First-principles data

Within hybrid DFT (HSE06), VPtSe4 [#10] is found to have a theoretical bandgap of 0.00 eV.
Within DFT-PBEsol, EuSrVO4 [#107] (uniaxially strained by +2% along [100]) is found to have a total magnetic moment per atom of 1.11 μ_B/atom.
Within DFT (r2SCAN), MnZnO2 [P3m1] (no spin) is found to have a D(E) averaged from about 0.4 eV below to about 0.4 eV above E_F of 0.635 states/eV per atom.
Within revPBE, cubic barium titanate [#221] ((001) biaxial strain, ε = +0.8%) is found to have an atomic volume of 13.4 Å³ per atom. As measured, unstrained BaTiO3 (Pm-3m) has a volume of 13.61 Å³/atom (diffraction).
Within DFT-PBE, defect chalcopyrite CdIn2Te4 [I-4] (-0.8% uniaxial strain along [001]) is found to have a theoretical lowest direct bandgap of 0.801 eV. As measured, unstrained CdIn2Te4 (I-4) has a smallest direct gap of 1.25 eV.
Within DFT-PBEsol, TiW2NbC4 [#25] (at p = 15 GPa) is found to have a D(E) averaged from about 0.2 eV below to about 0.2 eV above E_F of 0.655 states/eV per atom.
AlSc4N5 [I4/m] was studied in HSE03, where its theoretical bandgap equals 1.11 eV.
Within DFT-PBEsol, TiRuIrAl [P4mm] (+3.6% biaxial strain in the (110) plane, other dimensions held) (remark: without LO-TO splitting) is found to have a highest optical phonon frequency at Γ of 361 1/cm.
Within DFT-PBEsol, α-cesium chloride [#221] (+1% biaxial (111) strain at constant perpendicular cell length) is found to have a static dielectric constant of 9.0. Experiment gives unstrained CsCl (Pm-3m) a static permittivity of 7.2 (table mostly at 300 K).
Within DFT-PBEsol, Cs2InBiCl6 [#123] (same cell size and shape as Cs2AuBiCl6) (remark: doubtful) is found to have a D(E) averaged from about 0.2 eV below to about 0.2 eV above E_F of 0.157 states/eV per atom.
Within DFT (LDA), Li2MgSi2O6 [#148] is found to have an electron effective mass m* of 0.44 m_e.
K4SbTaO6 [#143] (uniaxially strained by -1.5% along [0001]) was studied in DFT-PBE, where its lowest zone-centre optic mode frequency (negative when imaginary) equals 59.57 1/cm.
CoTi [#221] was studied in DFT-PBEsol, where its density equals 6.964 g/cm3, its average nearest-neighbour interatomic distance equals 2.548 angstrom, its a-axis lattice constant equals 2.942 angstrom and its mean distance between the titanium site and the 8 closest atoms equals 2.548 angstrom. When it is measured, a = 2.993 Å (B2).
TiHf2CN2 [P-3m1] was studied in WC, where its D(E) averaged from about 0.2 eV below to about 0.2 eV above E_F equals 0.334 states/eV per atom.
ScAlN2 [P3m1] was studied in hybrid DFT (HSE06), where its theoretical bandgap equals 4.35 eV.
AuAg2Sn [#225] was studied in DFT-PBEsol, where its density equals 11.94 g/cm3, its average nearest-neighbour interatomic distance equals 2.885 angstrom, its a-axis lattice constant equals 6.662 angstrom and its mean distance between the gold site and the 8 closest atoms equals 2.885 angstrom.